Computed values

| Crystal | Symmetry | System | Method | Remark | Result | observed |
|---|---|---|---|---|---|---|
| Mg₂SnSiP₄ | I4̄ | - | PBE+D3 | - | hole effective mass (harmonic mean over directions) 0.388 mₑ; maximum zone-centre vibrational frequency of the computational cell 462.5 cm^-1; energy relative to the composition-weighted average of MgSiP₂ and MgSnP₂ in their I4̄2d forms 4.029 meV atom⁻¹ | - |
| Li₂TaNbO₆ | R3 | tin-for-niobium substitution (Sn_Nb), 1 in 4 | DFT-PBEsol | - | cell spin magnetic moment 0.999 μ_B; largest single-site spin moment (m_max) 0.086 μ_B | - |
| PtSSe | - | 2D sheet | DFT-PBE | doubtful | valence band maximum below the vacuum level 5.6 eV | - |
| WMoS2Se2 | Cm | sheet, 3 layers | DFT (LDA) | - | cleaving energy 0.3 J/m^2 | - |
| WRe | - | (010) film, about 9 Å thick ({110} on the underlying cubic axes) | DFT-PBE | - | unit cell dimension a 3.143 Å; unit-cell parameter b 4.433 Å; average nearest-neighbour interatomic distance 2.662 Å; thickness between the outermost atoms 6.713 Å | - |
| Ba2CoWO6 | Fm-3m | Mg substituting for Co, 1 in 4 | DFT-PBEsol | - | unit cell dimension a 8.034 Å; mean dopant–neighbour distance over the 6 closest atoms 2.084 Å; change in cell volume per atom 0.505 % | - |
| Ag₃TaSe₄ | P4̄3m | - | DFT-PBEsol | - | average volume per atom 28 Å3/atom | - |
| IrSi (001) surface | P2₁3 | 9.5 Å film | DFT (LDA) | - | electron work function 4.9 eV | IrSi (Pnma): work function 5.08 eV (photoemission in UHV) |
| Sc₂In₂AlN₅ (010) surface | Imm2 | 9.2 Å film | PET-MAD-S 1.6 (machine-learned potential) | - | surface formation energy 1.1 J/m^2 | - |
| BiSbSeTe2 | - | neutral Se-on-Sb antisite in a sheet, 20-atom cell | DFT-HSE06 | doubtful: a missing or small moment may come from starting with too little spin, or none | electron work function 5.2 eV | - |
| SnPtSe₄ | - | 2D sheet | HSEsol | - | calculated band gap Eg 1.5 eV | - |
| NiCu₂ | - | film, in (010) orientation,, about 7 Å thick, with Au for the outermost Cu | DFT-PBE | - | electron work function 5.1 eV | - |